Compound	Symmetry	Theory	Remark	Cell volume per atom [Å3/atom]	lab value
Ga₂AlNAs₂	Cm	DFT (PBEsol)	-	18.1	-
zircon-type LuVO₄	I4₁/amd	MACE-MPA-0 (machine-learned potential)	-	13.2	volume = 12.80 Å³/atom (298 K, diffraction)
MgZn₂O₃	Fmmm	DFT (PBEsol)	doubtful: it relaxed to a cell whose proportions differ from the given one's by over 8%	9.6	-
LaPtGe₂	Cmcm	DFT (PBEsol)	-	20.7	-